Task: estimate the EAM (force field) result for face-centered cubic platinum.
Answer: V/N 15.1 Å³/atom
In experiments on it, the volume is 15.08 Å³/atom (diffraction).

Task: estimate the WC result for the (110) face of yttrium indium nitride (YInN2) (space group P4/mmm) (slab thickness = 9.5 Å) (remark: doubtful: it includes the strain energy of another functional's geometry).
Answer: specific surface energy 0.92 J/m^2

Task: estimate the PW91 result for the (100) face of vanadium ruthenium cobalt germanide (V2RuCoGe2) (space group Pmn21) (slab thickness = 9.4 Å).
Answer: work function 4.65 eV

Task: estimate the r2SCAN result for hcp cobalt (space group P63/mmc) (remark: doubtful).
Answer: average v_F 3.685 10⁵ m/s

Task: estimate the PET-MAD-S 1.6+D3(BJ) (machine-learned potential) result for BiSbSeTe2 (space group R3m).
Answer: G_VRH 19.45 GPa, modulus of elasticity (Hill average) 48.62 GPa, elastic modulus C11 68.05 GPa, elastic modulus C12 20.17 GPa, elastic modulus C13 19.87 GPa and elastic modulus C33 42.63 GPa

Q: What does HSE06 give for Sb substituting for P in a sheet of P (under +0.8% of biaxial strain in its plane, 12.5% Sb) (remark: doubtful)?
A: The CBM depth below vacuum is 3.63 eV.

Q: What does PBEsol give for the (100) face of ordered In0.8Ga0.2Sb (space group Imm2) (slab thickness = 9.1 Å)?
A: The VBM depth below vacuum is 4.58 eV.

Q: What does PBEsol give for the (100) surface of Ag2CuSn (space group P21/m) (4.9 Å film)?
A: The mean nearest-neighbour distance is 2.684 Å, the slab thickness d between the centres of the outermost atoms is 2.784 Å and the minimum atomic pair distance r_min is 2.639 Å.

Task: estimate the PBEsol result for the (11-20) surface of TaSi3C2Ge2 (space group P3m1) (6.7 Å film).
Answer: theoretical band gap 0.00 eV

Q: What does RPBE+SOC give for a two-dimensional (2D) nanosheet of germanium diselenide (space group P-3m1) (4 layers thick)?
A: The work function is 5.42 eV.

Task: estimate the PBEsol result for potassium gold phosphide (K5AuP2) (space group P63/mmc).
Answer: V/N 31.5 Å³/atom
When it is measured, the volume is 32.18 Å³/atom (diffraction).

Q: What does PBE+D3(BJ) give for Ge2MgO5 (space group Cmcm) (remark: doubtful)?
A: The harmonic mean of the directional hole effective masses is 2.176 m0.